Calculations on the (010) surface of Ba5SnS6 [C2/m] (19.9 Å film) with r²SCAN+SOC yield a CBM depth below vacuum of 1.09 eV.
Calculations on a (100)-oriented surface of Zr₃SiN [Cmcm, No. 63] (film 3.4 angstroms in thickness) with DFT-PBEsol yield a surface energy γ of 2.11 J/m².
Calculations on ScHfRhZn [P4mm, No. 99] with DFT-HSE06 yield a density of states within about 0.2 eV of the Fermi energy of 0.528 states/eV per atom and a mean Fermi speed of 4.575 10⁵ m/s.
Calculations on a neutral Ti interstitial in Ba₂ZrTiO₆ [Fm3̄m, No. 225] (30-atom cell, chemical potentials of the pure elements) with r²SCAN+D3(BJ)-ATM (remark: doubtful: it includes the strain energy of another functional's geometry) yield a formation energy E_f of 4.86 eV.
Calculations on a substitutional vanadium dopant in face-centered cubic Rh (dopant: V, 3.7%) with DFT-r2SCAN yield a cell parameter a of 3.796 Å, an average distance from the dopant site to its 12 nearest neighbors of 2.640 Å and a change in cell volume per atom of -0.261 %.
Calculations on a neutral Yb-on-Pt antisite in YbPtSb [F-43m] (24-atom cell, from the pure elements) with DFT-PBEsol yield a formation energy E_f of 2.59 eV.
Calculations on W₄S₃Te₅ [Cm, No. 8] with rev-vdW-DF2 yield an electron effective mass of 0.47 m₀.
Calculations on a (010)-oriented surface of PbSnSSe [P2₁/m, No. 11] (film 8.4 angstroms in thickness) with DFT-HSE06 yield a surface energy γ of 0.11 J/m².
Calculations on a sheet of Ni2Se3S with DFT-r2SCAN yield a cell parameter a of 3.446 Å, a length of lattice vector b of 11.93 Å and a vertical distance between the top and bottom atoms of 2.794 Å.
With DD-PBE0, we obtain for KLaTi2O6 [Amm2] a calculated maximum bandgap in the neighbourhood of the Fermi energy of 3.433 eV and a calculated occupied-unoccupied gap of 3.433 eV.
Calculations on Hf₂STe₃ [Pm, No. 6] with DFT (LDA) yield a density of states within about 0.4 eV of the Fermi energy of 0.239 states/eV per atom.
Calculations on the (110) surface of CsTiSeS2 [P-1] (13.7 Å film) with HSEsol yield a VBM depth below vacuum of 4.50 eV.
With BEEF-vdW, we obtain for a (110)-oriented surface of MnCo₄ [I4/m, No. 87] (film 11.6 angstroms in thickness) a density of states within about 0.2 eV of the Fermi energy of 1.157 states/eV per atom, a spin polarisation near the Fermi level of -63.89 % and a largest single-site spin moment (m_max) of 3.247 μ_B.
Calculations on a neutral missing O atom (next to 2 Fe) in Ba₂FeTaO₆ [P4/mmm, No. 123] (30-atom supercell) with DFT-r2SCAN (remark: not the ground state) yield a density of states within about 0.4 eV of the Fermi energy of 0.166 states/eV per atom, a spin polarisation near the Fermi level of -79.11 %, a total magnetization of the cell of 13.11 μ_B and a largest single-site spin moment (m_max) of 3.831 μ_B.
With DFT-HSE06, we obtain for Sn₂S₃ [P2₁/m, No. 11] (remark: doubtful: it includes the strain energy of another functional's geometry) an E_f of -0.36 eV atom⁻¹. Measurements on Sn2S3 (Pnma) find a formation enthalpy of -254.5 kJ/mol (powder, 298 K, Knudsen effusion mass loss).
Calculations on SnBiSe₃ [P2₁/m, No. 11] with MS1 yield a density of states within about 0.2 eV of the Fermi energy of 0.377 states/eV per atom.